DFT results

Task: estimate the DFT-PBEsol result for quartz (silica) (space group P3₂21) (under 1.5 GPa).
Answer: V/N 12.4 Å^3/atom
Experimentally, SiO2 (P3121) at ambient pressure has a volume of 12.56 Å³/atom (diffraction).

Q: What does DFT (r2SCAN) give for Y₃CuAg₂Mg₃ (space group Amm2)?
A: The V/N is 22.7 Å^3/atom.